Calculated properties

C18Br6 in Fdd2 (at 4.5 GPa) was studied in HSE06+D3(BJ), where its lowest zone-center optical phonon frequency (negative if imaginary) equals 23.16 cm-1. C34H44 in P-1 (at 4.5 GPa) was studied in r2SCAN+rVV10 (remark: doubtful), where its direction-averaged hole mass mh (harmonic mean) equals 3.240 m0. Within LAK, Ta3Ir2 in P4/mmm (remark: doubtful: it includes the strain energy of another functional's geometry) is found to have an E_f of -0.54 eV per atom. Within EAM (force field), tetragonal Pd₅Pt₄ in I4/mmm, no. 139 (at p = 4 GPa) is found to have a cell volume per atom of 14.9 Å3/atom. Within rev-vdW-DF2, tetradymite-type Sb₂SeTe₂ (-3% equibiaxial strain in (112̄0)) is found to have a cell volume per atom of 29.6 Å3/atom. As measured, unstrained Sb2SeTe2 (R-3m) has a volume of 30.32 Å³/atom (302 K, diffraction). Within DFT (r2SCAN), TlGa3Al3Sb7 in R3m is found to have a calculated density of 5.273 g/cc, an average nearest-neighbor distance ⟨dNN⟩ of 2.678 Å, an a of 4.408 Å, a c-axis lattice parameter of 75.63 Å and an average Tl-site bond length (4 nearest neighbors) of 2.814 Å. tetragonal Mn₃W₅ in I4/mmm, no. 139 was studied in hybrid DFT (HSE06) (remark: doubtful; without LO-TO splitting), where its highest phonon wavenumber at q = 0 (without LO–TO splitting) equals 239 cm-1. Ca2Mo2NO5 in P4/mmm was studied in DFT (r2SCAN), where its calculated density equals 5.041 g/cc, its average nearest-neighbor distance ⟨dNN⟩ equals 2.109 Å, its a equals 3.906 Å, its c-axis lattice parameter equals 7.901 Å and its average Ca-site bond length (12 nearest neighbors) equals 2.773 Å. monoclinic SnSeTe in C2/m, no. 12 (+0.5% equibiaxial strain in (100)) was studied in DFT-LDA, where its cell volume per atom equals 27.0 Å3/atom. tetragonal NiNa₂Cl₅ in I4mm, no. 107 was studied in DFT-LDA (remark: doubtful: the gap is so narrow that the bands may be inverted), where its direction-averaged hole mass mh (harmonic mean) equals 2.470 m0. Within HSE06+D3, monoclinic C₄H₃N₃ in Pc, no. 7 (+3% uniaxial strain parallel to [001]) is found to have a maximum first-shell H–neighbour separation r_max of 1.078 Å and a mean transverse strain ε_trans of -0.987 %. monoclinic Bi₂Se₃ in P2₁/m, no. 11 was studied in DFT (PBEsol), where its cell volume per atom equals 30.3 Å3/atom. In the lab, Bi2Se3 (R-3m) shows a volume of 28.38 Å³/atom (diffraction). tetragonal AlCu₂Nb in P4/mmm, no. 123 was studied in DFT (r2SCAN), where its elastic stiffness coefficient c44 equals 123.2 GPa, its νH equals 0.319, its polycrystalline longitudinal elastic wave velocity vl equals 5.763 km/s, its isotropic aggregate VS equals 2.973 km/s and its θD^el equals 413.1 K. Au2CdSiTe4 in I-42m was studied in hybrid DFT (HSE06), where its cell volume per atom equals 30.8 Å3/atom. tetragonal UAsTe in P4/nmm, no. 129 was studied in MACE-MPA-0 (machine-learned potential), where its elastic stiffness coefficient c44 equals 44.15 GPa, its νH equals 0.279, its polycrystalline longitudinal elastic wave velocity vl equals 3.481 km/s, its isotropic aggregate VS equals 1.929 km/s and its θD^el equals 218.7 K. Within DFT (PBEsol), rhombohedral RhRbSe₂ in R3̄m, no. 166 is found to have a θD^el of 260.5 K. Within r2SCAN+D3(BJ), monoclinic TiVSe₃Te in Pm, no. 6 is found to have an average Ti-site bond length (6 nearest neighbors) of 2.608 Å. Within DFT (PBEsol), rhombohedral ZnNi₃O₇ in R3̄, no. 148 is found to have an electron band mass of 1.68 m0. hexagonal Ga₂Ir₃Sr in P6/mmm, no. 191 (+2.25% [11̄00]/[112̄0] shear strain) was studied in DFT-LDA (remark: doubtful), where its electronic density of states near the Fermi level (within about 0.2 eV) equals 0.547 states/eV per atom. V11Ir in Immm was studied in hybrid DFT (HSE06), where its E_f equals -0.24 eV per atom. rhombohedral AlSnBa₂ in R3m, no. 160 was studied in PET-OMat-S (machine-learned potential), where its cell volume per atom equals 44.4 Å3/atom. Within DFT (PBEsol), cubic GaMn₂Nb in Fm3̄m, no. 225 is found to have an elastic stiffness coefficient c12 of 170.5 GPa, an elastic stiffness coefficient c44 of 127.8 GPa, a maximum atom-resolved spin moment of 1.172 μB, a νH of 0.301, a polycrystalline longitudinal elastic wave velocity vl of 6.312 km/s and an isotropic aggregate VS of 3.370 km/s. zircon-type VLuO₄ (uniaxially strained by +1% along [110], zero transverse strain) was studied in HLE16 (remark: doubtful), where its direction-averaged hole mass mh (harmonic mean) equals 5.476 m0. triclinic C₈H₇ClO₂Ru in P1̄, no. 2 was studied in rVV10 (remark: doubtful: the cell isn't fully relaxed), where its electron band mass equals 2.82 m0.